Simulation summary

* Rh3Pt in Pm-3m: rev-vdW-DF2 volume 14 Å³/atom
* AlB2-type titanium diboride in P6/mmm, uniaxially strained by -1.2% along [11̄00]: PET-MAD-S 1.6 (machine-learned potential) volume 8 Å³/atom [expt.: unstrained TiB2 (P6/mmm): volume 8.55 Å³/atom (diffraction)]
* AgCuI₂ in P4̄m2: GFN1-xTB (tight binding) (remark: doubtful: the cell and its end members may not have kept one structure) energy of mixing from CuI and AgI in the F-43m structure -8.269 meV/atom
* antifluorite Rb2S in Fm-3m, at 4 GPa: r2SCAN theoretical smallest direct gap 3.307 eV